Simulation summary

Within r²SCAN+rVV10, RbNa2Ag3As2 in R-3m, No. 166 is found to have a calculated band gap of 0.76 eV.

SnClF in P4/nmm, No. 129 was studied in DFT-HSE06, where its calculated band gap equals 3.25 eV.

Within HSE06+D3, ordered W0.5Mo0.5Se2 in R3m, No. 160 is found to have a calculated band gap of 1.33 eV. Measurements on W0.5Mo0.5Se2 (monolayer, P63/mmc) find an optical gap of 1.65 eV (monolayer, 12 K, photoluminescence).

Within DFT-HSE06, CsMn4As3 in P4/mmm, No. 123 is found to have a calculated band gap of 1.16 eV.

Within DD-r²SCANH with spin-orbit coupling, ZnAlSbTe in Cc is found to have a calculated band gap of 2.06 eV.

Within GW (G0W0@r²SCAN), KNbO2(OH)2 in Ama2, No. 40 is found to have a calculated band gap of 4.70 eV.

Zn2P2Se6 in P-31c, No. 163 was studied in HSE06+D3, where its calculated band gap equals 2.36 eV.

Within evGW0, LiBiS2 in C2/m, No. 12 is found to have a calculated band gap of 1.45 eV.

Within DFT-r2SCAN, AgPbTeI in P3m1, No. 156 is found to have a calculated band gap of 1.31 eV.

NH4InCl4 in I41/a, No. 88 was studied in HSE06+D3, where its calculated band gap equals 5.20 eV.

Hg2TaOF5 in P-1, No. 2 was studied in DFT-HSE06, where its calculated band gap equals 4.30 eV.

Within DD-r²SCANH with spin-orbit coupling, ZnGa3TiN5 in C2221, No. 20 is found to have a calculated band gap of 4.23 eV.

BaAuBH4 in R3m was studied in DFT-HSE06, where its calculated band gap equals 2.79 eV.

Within DFT-HSE06, YbAl2S4 in Cccm, No. 66 is found to have a calculated band gap of 3.26 eV.

BeICl in Cmmm was studied in DFT-HSE06, where its calculated band gap equals 5.27 eV.

ordered CuGa0.5Al0.5S2 in I-4, No. 82 was studied in DD-r²SCANH with spin-orbit coupling, where its calculated band gap equals 2.84 eV.